Computed values

Measurements on KI (Fm-3m) find a zone-centre TO phonon of 101 cm⁻¹ (table mostly at 300 K). At the rVV10 level, NaCl-type potassium iodide shows a TO phonon at Γ of 110 cm⁻¹.

In experiments on AgBr (Fm-3m), the volume is 24.04 Å³/atom (diffraction). According to LDA, rock-salt silver monobromide has a volume of 21.8 Å³ per atom.

At the HSE06 level, tetragonal lanthanum oxide chloride (on the r2SCAN structure) shows a computed band gap of 5.69 eV.

As measured, AuI (P42/ncm) has a formation enthalpy of 0.8 kJ/mol (298 K). According to LAK, AuI [P42/ncm] (remark: it relaxed far from the starting structure) has a formation energy of -0.23 eV per atom.

Experiment gives Pt3Co (Pm-3m) a saturation moment per atom of 0.61 μB. According to r2SCAN+rVV10, L12-ordered Pt3Co has a magnetic moment of 0.77 μB per atom.

At the r2SCAN+D3 level, Nb4AlC3 [P63/mmc] shows a volume of 12.8 Å³ per atom.

At the HSE06 with spin-orbit coupling level, KIn(TeO3)2 [Pnma] (on the r2SCAN structure) shows a computed least direct gap of 4.10 eV.

Experiment gives PtSi (Pnma) a volume of 14.95 Å³/atom (diffraction). At the PBE level, MnP-type platinum monosilicide shows a volume of 15.4 Å³ per atom.

According to r²SCAN, o-Fe7C3 [Pnma, no. 62] has a magnetic moment of 1.50 μB per atom.

Experimentally, CsI (Pm-3m) has a bulk modulus of 11.89 GPa (CsCl structure, ultrasonic). At the MS2 level, CsCl-type CsI [Pm-3m] shows a bulk modulus of 12 GPa.

At the SCAN level, AlB2-type magnesium diboride (remark: the same as without the splitting, since it is a metal in SCAN) shows a highest phonon at Γ with LO-TO splitting of 702 cm⁻¹.

As measured, Cd2GeO4 (Pnma) has a band gap of 3.15 eV (indirect). According to G0W0 from HSE06, olivine-type Cd2GeO4 [Pnma] (on the r2SCAN structure) has a computed band gap of 3.78 eV.

According to revPBE, Ta2Ba3Se9 [P2_1/c, no. 14] (remark: it relaxed far from the starting structure) has a formation energy of -1.25 eV per atom.

At the r²SCAN level, KSbSe2 [P-1, no. 2] shows a formation energy of -0.82 eV per atom.

When NaSb (P21/c) is measured, the volume is 29.80 Å³/atom (diffraction). According to LDA, NaSb [P2_1/c, no. 14] has a volume of 27.6 Å³ per atom.

According to MS2, LaIr3 [R-3m] has a magnetic moment of 0.00 μB per atom.

In the lab, Y3Fe5O12 (Ia-3d) shows a saturation moment per atom of 0.248 μB (garnet, magnetisation versus temperature). According to r2SCANh, yttrium iron garnet (Y3Fe5O12) has a magnetic moment of 0.25 μB per atom.

Measurements on GaAs (F-43m) find a formation enthalpy of -17 kcal/mol (298 K). According to PBE, gallium monoarsenide has a formation energy of -0.35 eV per atom.

According to MS2, β-iron monoselenide [P4/nmm, no. 129] has a computed band gap of 0.59 eV.

Experiment gives SbSeI (Pnma) a volume of 31.15 Å³/atom (diffraction). At the vdW-DF2 level, antimony selenide iodide [Pnma, no. 62] shows a volume of 37.5 Å³ per atom.

Experiment gives RuSe2 (Pa-3) a formation enthalpy of -175.3 kJ/mol, or -0.60562 eV/atom (298 K). According to optB86b-vdW, ruthenium diselenide [Pa-3, no. 205] has a formation energy of -0.44 eV per atom.

At the HSE06, corrected for spin-orbit coupling level, alpha-Bi2O5Se [Aem2, no. 39] shows a computed least direct gap of 3.88 eV.

In the lab, V2CuS4 (Fd-3m) shows a = 9.808 Å (spinel). At the RPBE level, V2CuS4 [Fd-3m, no. 227] shows a lattice constant a of 9.990 Å.

According to MS2, nine-layer rhombohedral barium ruthenium trioxide has a formation energy of -1.96 eV per atom.

According to optB88-vdW, defect chalcopyrite ZnGa2S4 [I-4] has a formation energy of -0.80 eV per atom.

Experiment gives Ba3V2O8 (R-3m) an optical gap of 4.0 eV (rhombohedral, fundamental absorption boundary, optical absorption). According to r2SCANh, palmierite-type barium orthovanadate (on the r2SCAN structure) has a computed band gap of 5.08 eV.

Experimentally, TlInSe2 (I4/mcm) has a C33 of 83.54 GPa (single crystal, ultrasonic pulse-echo overlap), a C44 of 11.88 GPa (single crystal, ultrasonic pulse-echo overlap) and a C66 of 11.24 GPa (single crystal, ultrasonic pulse-echo overlap). According to optB88-vdW, TlSe-type thallium indium selenide has an elastic constant C33 of 73.7 GPa, an elastic constant C44 of 11.8 GPa and an elastic constant C66 of 11.1 GPa.

As measured, Cd12Ge17B8O58 (P-4) has a = 14.928, c = 4.697 Å (293 K, diffraction). According to RPBE, Cd12Ge17B8O58 [P-4] has a lattice constant a of 15.331 Å and a lattice constant c of 4.824 Å.

As measured, AlP (F-43m) has a = 5.42 Å (zinc blende). At the LDA level, zinc-blende aluminum monophosphide shows a lattice constant a of 5.434 Å.

Experimentally, YbSe (Fm-3m) has a = 5.932 Å (NaCl type, 298 K). At the r²SCAN level, rock-salt ytterbium(II) selenide shows a lattice constant a of 5.836 Å.

According to revTPSS, YCd4O10B3 [Cm, no. 8] has a computed band gap of 2.11 eV.

When CoO (Fm-3m) is measured, the static permittivity is 13 (distorted rocksalt, antiferromagnetic, single crystal, dielectric spectroscopy). According to HSEsol, rock-salt CoO [Fm-3m] has a static dielectric constant of 12.9.